DFT results

Compound	Space group	System	Functional	Remark	Result	measured
SrPbHfTiO₆	Pmmm	-	LDA+U	doubtful: the cell and its end members may not have kept one structure	excess enthalpy over a mechanical mixture of P4/mmm Sr₂HfTiO₆ and P4/mmm Pb₂HfTiO₆ -0.754 meV atom⁻¹	-
ordered In₀.₅Ga₀.₅AlSe₃	P1	Ti dopant on an Al site (site 1 of 2), 25% Ti doping	PBE0	doubtful: the step to a band edge, which was taken from another method's bands, may not hold here	calculated width of the largest electronic gap close to EF 2.651 eV; calculated energy separation between the highest filled and lowest empty states 2.651 eV	-
Ge₂Bi₂Se₅	Cm	-	DFT (PBEsol)	-	orientationally averaged effective hole mass (harmonic average) 0.258 m₀	-
Ti₂AlN	P6₃/mmc	-	r2SCAN meta-GGA	-	density of states within about 0.4 eV of the Fermi energy 0.431 states/eV per atom	-
ThSiO₄(100)	I4₁/amd	thickness t = 10.7 Å	r2SCAN meta-GGA	-	γ_surf 0.91 J/m2	-
RhNiAl₂(110)	P4/mmm	thickness t = 6.2 Å	r2SCAN meta-GGA	-	γ_surf 1.82 J/m2	-
RbF(001)	Fm3̄m	thickness t = 8.2 Å	DFT (PBE)	-	γ_surf 0.16 J/m2	-
TlPb	-	(112̄0)-oriented film, film thickness ~10 Å, {110}-oriented with respect to the parent cubic axes, Cd in place of the outermost Pb	DFT (PBEsol)	-	calculated energy band gap 0.00 eV	-
B20 NiSi	P213	-	r2SCAN meta-GGA	-	density of states within about 0.4 eV of the Fermi energy 0.326 states/eV per atom	-
Ga₃AsSb₂	P3m1	-	r2SCAN meta-GGA	doubtful	density of states within about 0.4 eV of the Fermi energy 0.031 states/eV per atom	-
Y₂ScAlO₆	R3	neutral Y vacancy (site 2 of 2), 40-atom host supercell	r2SCAN meta-GGA	-	average outward relaxation of the first-neighbor shell around the defect 0.247 Å; maximum host-atom displacement 0.346 Å	-
ordered InSe₀.₅S₀.₅	R3m	freestanding sheet, 1 ML	DFT-LDA	doubtful	ionization potential 6.31 eV	-
ordered Ga₀.₅Al₀.₅BN₂	P3m1	neutral N vacancy (next to 4 B), 32-atom host supercell, chemical potentials taken from the elemental phases	MACE-MPA-0 (machine-learned potential)	-	energy of formation 3.61 eV	-
Ge2PbC3	P3m1	B substituting for Ge (site 2 of 2), 1 in 8	r2SCAN meta-GGA	-	density of states within about 0.4 eV of the Fermi energy 0.083 states/eV per atom	-
ordered Hf₀.₅Zr₀.₅O₂	I4̄m2	Ta dopant on a Hf site, 1 out of 5	MACE-MPA-0 (machine-learned potential)	-	substitution energy E_sub 2.13 eV	-
KLaTiO₄(100)	P4/nmm	thickness t = 5.7 Å	DFT (PBEsol)	-	mean nearest-neighbour distance 2.087 Å; z_max − z_min of the slab's atomic positions 4.143 Å; smallest interatomic separation 1.716 Å	-
HfTiN(010)	Cmmm	thickness t = 7.5 Å	r2SCAN meta-GGA	-	work function φ 3.57 eV	-
FeB-type ZrSi(001)	-	thickness t = 7.9 Å	r2SCAN meta-GGA	-	density of states within about 0.2 eV of the Fermi energy 0.792 states/eV per atom	-
fluorite CdF₂	Fm3̄m	neutral Cu at an interstitial site, 24-atom host supercell	DFT (PBE)	-	maximum host-atom displacement 0.080 Å	-
orthorhombic Mo₂C(010)	-	thickness t = 9.0 Å	DFT-LDA	-	density of states within about 0.2 eV of the Fermi energy 0.707 states/eV per atom	-
Li4NH	I41/a	-	PBE+D4	-	average volume per atom 9.6 Å³ per atom	volume = 9.79 Å³/atom (293 K, diffraction)
ordered Ga₀.₅Al₀.₅Bi(112̄0)	P3m1	thickness t = 6.7 Å	DFT (PBEsol)	-	electron affinity 4.40 eV	-
InGa4As5	Imm2	(100) surface, 8.3 Å film	PBE+D3(BJ)	-	ionization potential 4.95 eV	-
Al₂CTe	R3m	neutral H at an interstitial site, 64-atom host supercell	DFT (PBEsol)	-	maximum host-atom displacement 0.796 Å	-
Bi4O4IBr3	Pm	-	SevenNet-0 (machine-learned potential)	-	bulk modulus 19 GPa	-
In₂AlAs₃(100)	I4̄m2	thickness t = 8.4 Å	HSEsol	-	calculated energy band gap 1.66 eV	-
ordered ZnTe₀.₂₅Se₀.₇₅	P4̄3m	P dopant on a Te site, 1 out of 4	PBE+D3	doubtful: it includes the strain energy of another functional's geometry	substitution energy E_sub 0.91 eV	-
Ag₃Cu₃AlSn	Pm	neutral Sn vacancy, 32-atom host supercell	r2SCAN+SOC	-	density of states within about 0.4 eV of the Fermi energy 0.293 states/eV per atom	-
Co	Fm3̄m	-	RPBE	-	density of states within about 0.4 eV of the Fermi energy 1.060 states/eV per atom; DOS spin polarization near EF -69.05 %; largest local spin magnetic moment μ_spin 1.655 μB	Co (cubic close-packed (fcc), nanocrystalline, Fm-3m): ordered moment = 1.8 μB (film, 21.6 nm, for Co, 300 K, SQUID magnetometry)
InGaZnO4	R3m	(11-20) surface, 5.0 Å film	DFT (PBE)	-	electron affinity 4.68 eV	-
Ga4AlAs5	Cm	neutral As vacancy (site 3 of 5), 30-atom cell	DFT (PBE)	doubtful	total spin moment ms of the cell 0.370 μB; largest local spin magnetic moment μ_spin 0.087 μB	-
NaBiS₂(112̄0)	R3̄m	thickness t = 8.1 Å	DFT (PBE)	-	γ_surf 0.34 J/m2	-